Calculated properties

Bi12In20PoSe47 (P1) was studied in HSEsol, where its volume equals 28.7 Å³ per atom.
Measurements on Zn12Er (I4/mmm) find a volume of 15.65 Å³/atom (diffraction). Within OFR2, Zn12Er (I4/mmm) is found to have a volume of 14.6 Å³ per atom.
GaNi31 (I4/mmm) was studied in r2SCAN, where its volume equals 10.6 Å³ per atom.
Within r2SCAN, Dy3Hg5In (P63/mcm) is found to have a volume of 23.9 Å³ per atom.